{"compound": "tetragonal Sn2In", "space_group": "I4/mmm", "method": "PET-OMat-S (machine-learned potential)", "remark": "doubtful: it relaxed to a cell whose proportions differ from the given one's by over 8%", "ΔEf [eV per atom]": 0.02}
{"compound": "tetragonal NaRbSe", "space_group": "P4/nmm", "method": "GAM", "elastic tensor component C33 [GPa]": 28.89, "elastic tensor component C44 [GPa]": 9.09, "Poisson's ratio (Hill)": 0.266, "longitudinal wave speed cL in a polycrystal [km s⁻¹]": 3.178, "transverse elastic wave velocity in the polycrystal [km s⁻¹]": 1.794, "θD from the mean sound velocity [K]": 185.1}
{"compound": "tetragonal ZnMg5O6", "space_group": "P4/mmm", "method": "r2SCAN0", "calculated minimum direct band gap [eV]": 6.777}
{"compound": "Pb2SnSe2Te", "space_group": "P-3m1", "system": "+3% biaxial strain in the (10-10) plane", "method": "r²SCAN", "frequency of the lowest Γ-point optical mode (negative values denote imaginary frequencies) [cm^-1]": -64.24}
{"compound": "monoclinic Tl2GeSeTe", "space_group": "P2_1/m", "method": "r²SCAN", "ΔEf [eV per atom]": -0.30}
{"compound": "hexagonal WSi2", "space_group": "P6222", "method": "AM05", "frequency of the lowest Γ-point optical mode (negative values denote imaginary frequencies) [cm^-1]": 155.8}
{"compound": "4H-carborundum", "method": "PBEsol on HSE06 bands + spin-orbit coupling", "directionally averaged electron mobility at 300 K [cm²/(V s)]": 1241, "basal-plane component of the electron mobility tensor at 300 K [cm²/(V s)]": 1170, "electron mobility parallel to c at 300 K [cm²/(V s)]": 1383, "μh (300 K, directional average) [cm²/(V s)]": 126.8, "hole mobility within the (001) plane at 300 K [cm²/(V s)]": 128.4, "c-axis μp at 300 K [cm²/(V s)]": 123.6, "experimental value": "electron mobility 900 cm²/(V s) (4-layer polytype, 300 K, handbook's upper value for pure samples), electron mobility 950 cm²/(V s) (4H, in the basal plane), electron mobility 0.1 m²/(V s) (4H, along c), hole mobility 115 cm²/(V s) (4H), hole mobility 120 cm²/(V s) (4H, in the basal plane, 298 K), hole mobility 120 cm²/(V s) (4H, along c, 298 K)"}
{"compound": "orthorhombic ordered Si0.5Ge0.5", "space_group": "Fmmm", "system": "at p = 2 GPa", "method": "PET-OMAD-S (machine-learned potential)", "mean atomic volume [Å^3/atom]": 21.9}
{"compound": "tetragonal PtNb7", "space_group": "I4/mmm", "system": "same cell size and shape as V7Pt", "method": "HSE06", "calculated Eg [eV]": 0.00}
{"compound": "paramontroseite vanadium(IV) oxide", "space_group": "Pnma", "system": "biaxially strained by +1% in the (001) plane", "method": "PBEsol", "net magnetization [μB/atom]": 0.33}
{"compound": "monoclinic ditin trisulfide", "space_group": "C2/m", "method": "rVV10", "remark": "doubtful: it relaxed to a cell whose proportions differ from the given one's by over 8%", "mean atomic volume [Å^3/atom]": 24.0, "experimental value": "Sn2S3 (Pnma): volume 23.34 Å³/atom (diffraction)"}
{"compound": "monoclinic Hg3NI3", "space_group": "Pm", "method": "PBEsol", "ΔEf [eV per atom]": -0.01}